Computed values

Ti2W7 (space group P-3m1)
functional: DFT-r2SCAN
calculated E_gap: 0.0 eV

Ba2CdSe3 (space group Pnma), lattice fixed to that of Ba2CdS3
functional: LAK
calculated direct gap Eg,dir: 2.400 eV

SrMg2Hg6 (space group Immm), (001) biaxial strain, ε = +2.4%
functional: DFT-HSE06
mean density of states in a window of roughly ±0.2 eV centred on EF: 0.302 states/eV per atom
mean in-plane stress σ∥ (positive = tensile): 1.272 GPa

In6O (space group R-3m)
functional: PET-OMAD-S (machine-learned potential)
min. optical phonon freq. at Γ (imag. as negative): 25.50 cm⁻¹

Nb2MoPt (space group P4/mmm)
functional: DFT-PBEsol
cell volume per atom: 16 A^3/atom

Ca2MgSe3 (space group Immm)
functional: WC
remark: doubtful: it includes the strain energy of another functional's geometry
formation energy per atom: -1.9 eV atom⁻¹

Y3In2N5 (space group Immm)
functional: rSCAN
remark: doubtful: it includes the strain energy of another functional's geometry
formation energy per atom: -1.2 eV atom⁻¹

SnAu2H8 (space group P-1), +0.8% uniaxial strain along [100]
functional: rev-vdW-DF2
remark: doubtful: the average over energy may be far from the value at the Fermi level itself, and can even change the other way
mean density of states in a window of roughly ±0.4 eV centred on EF: 0.057 states/eV per atom

In4Al2P3As3 (space group P3m1)
functional: DFT-r2SCAN
c13: 36.93 GPa
c33: 134.9 GPa
c44: 30.66 GPa
Hill-averaged Poisson ratio: 0.279
HV (empirical estimate): 5.361 GPa
longitudinal wave velocity of the polycrystalline aggregate: 5.037 km s⁻¹

Cd4SnSiO8 (space group P2/m)
functional: DFT-PBEsol
formation energy per atom: -1.6 eV atom⁻¹

CuSn2Te3 (space group Immm)
functional: DFT-PBEsol
cell volume per atom: 26 A^3/atom

HfZrNi4Si4 (space group Cmmm)
functional: DFT-HSE06
remark: doubtful: it includes the strain energy of another functional's geometry
formation energy per atom: -0.9 eV atom⁻¹

ZnO (space group F-43m)
functional: DFT-PBEsol
cell volume per atom: 12 A^3/atom
measured: ZnO (P63mc): volume 11.90 Å³/atom (293 K, diffraction)

Rb2LaBiS4 (space group P2/m), at 1 gigapascals
functional: DFT-PBEsol
vt (polycrystal): 2.255 km s⁻¹
ΘD (elastic): 245.6 K

Ce2MnIr4As3 (space group P-4m2)
functional: DFT-PBEsol
remark: not the ground state
c13: 143.8 GPa
c33: 258.3 GPa
c44: 77.03 GPa
max. atomic spin moment ms: 2.493 Bohr magnetons
Hill-averaged Poisson ratio: 0.326
longitudinal wave velocity of the polycrystalline aggregate: 4.651 km s⁻¹

B5PAs3Sb (space group R3m), (0001) biaxial strain, ε = -0.5%
functional: TASK
calculated E_gap: 0.7 eV

Sr3Ru2O7 (space group I4/mmm)
functional: DFT-PBEsol
total magnetic moment per atom: 0.3 μB per atom

C6FI2N3O6 (space group C2)
functional: r2SCAN+D4
calculated direct gap Eg,dir: 2.285 eV

H8TiN2F6 (space group P-3m1)
functional: r2SCAN+D3(BJ)
median energy of optical excitations: 12.11 eV

RuPd3Ge4 (space group Pm)
functional: DFT-PBEsol
mean density of states in a window of roughly ±0.2 eV centred on EF: 0.339 states/eV per atom

LaY2B6 (space group R-3m), +3% biaxial strain in the (0001) plane
functional: DFT-HSE06
mean density of states in a window of roughly ±0.2 eV centred on EF: 0.321 states/eV per atom

Ta5VCo10 (space group Immm), (001) biaxial strain, ε = +1.5%
functional: DFT-HSE06
total magnetic moment per atom: 0.5 μB per atom

Ag2SnCl6 (space group R-3)
functional: HSE06+D3(BJ)
calculated direct gap Eg,dir: 3.498 eV

RbScGaF7 (space group Amm2), +1.2% [001] uniaxial strain
functional: MACE-MPA-0 (machine-learned potential)
cell volume per atom: 14 A^3/atom